rhombohedral Cd2SeTe (R3m, rhombohedral), (0001) plane strained biaxially by +2%, remaining dimensions unchanged by PBE+D3(BJ) (remark: without LO-TO splitting) -> highest phonon wavenumber at q = 0 (without LO–TO splitting) 168 cm⁻¹
monoclinic Al4PAs3 (Cm, monoclinic), cell parameters taken from Ga4PAs3 by SevenNet-l3i5 (machine-learned potential) (remark: without LO-TO splitting) -> highest phonon wavenumber at q = 0 (without LO–TO splitting) 386 cm⁻¹
monoclinic Ge3Si5 (Cm, monoclinic) by Tersoff (force field) (remark: without LO-TO splitting) -> highest phonon wavenumber at q = 0 (without LO–TO splitting) 512 cm⁻¹
chalcopyrite AgAlSe2 (I-42d), -3% biaxial strain in the (110) plane by PET-MAD-S 1.6 (machine-learned potential) (remark: without LO-TO splitting) -> highest phonon wavenumber at q = 0 (without LO–TO splitting) 373 cm⁻¹
rhombohedral ScBi2FeO6 (R3, rhombohedral), -0.75% uniaxial deformation along [0001] by PET-OMat-S (machine-learned potential) (remark: not the ground state; without LO-TO splitting) -> highest phonon wavenumber at q = 0 (without LO–TO splitting) 634 cm⁻¹
rock-salt titanium carbide, +2% (111) biaxial strain by GGA-PBE (remark: without LO-TO splitting) -> highest phonon wavenumber at q = 0 (without LO–TO splitting) 493 cm⁻¹
tetragonal TiMn4Al8 (I4/mmm, tetragonal) by MACE-MPA-0 (machine-learned potential) (remark: without LO-TO splitting) -> highest phonon wavenumber at q = 0 (without LO–TO splitting) 346 cm⁻¹
TiTa (Cmmm) by GGA-PBE (remark: without LO-TO splitting) -> highest phonon wavenumber at q = 0 (without LO–TO splitting) 171 cm⁻¹
CsCl-type CoSi (Pm-3m) by GGA-PBEsol (remark: without LO-TO splitting) -> highest phonon wavenumber at q = 0 (without LO–TO splitting) 280 cm⁻¹; vs experimental value: CoSi (B20 cubic, P213): highest zone-centre phonon = 423.4 cm⁻¹ (single crystal, 40 K, inelastic neutron scattering)
orthorhombic GeSi11 (Pmm2, orthorhombic), +1% uniaxial deformation along [010] by GGA-PBEsol (remark: without LO-TO splitting) -> highest phonon wavenumber at q = 0 (without LO–TO splitting) 503 cm⁻¹
Sb2TaNbS8, sheet, +0.5% biaxial strain in its plane by PET-OMAD-S (machine-learned potential) (remark: without LO-TO splitting) -> highest phonon wavenumber at q = 0 (without LO–TO splitting) 339 cm⁻¹
tetragonal CdZnTe2 (P-4m2, tetragonal), +1.2% (110) biaxial strain by GGA-PBEsol (remark: without LO-TO splitting) -> highest phonon wavenumber at q = 0 (without LO–TO splitting) 170 cm⁻¹